Simulation summary

formula; space group; system; theory; remark; result; measured
ordered Sn0.5Ge1.5Pb3; I-4m2; (001) in-plane biaxial strain of +1.5%; GGA-PBEsol; -; "mean density of states in a window of roughly ±0.2 eV centred on EF 0.232 states/eV per atom; ΔE vs. the undeformed cell 2.077 meV atom⁻¹; average in-plane stress (tensile positive) 0.586 GPa"; -
ordered Sn1.5Si2.5GeC3; P3m1; (0001) in-plane biaxial strain of +0.8%; r2SCAN+rVV10; -; "mean density of states in a window of roughly ±0.4 eV centred on EF 0.107 states/eV per atom; ΔE vs. the undeformed cell 1.642 meV atom⁻¹; average in-plane stress (tensile positive) 2.376 GPa"; -
SiO2; I4_1/amd; optimized from the anatase prototype; GGA-PBEsol; without LO-TO splitting; highest optical phonon frequency at Γ 916 1/cm; SiO2 (P42/mnm): highest zone-centre phonon 966.2 cm⁻¹ (Raman)
Ag2CdSiSe4; Pmn21; -; LDA; doubtful: the gap is so narrow that the bands may be inverted; me* 0.06 m_e; -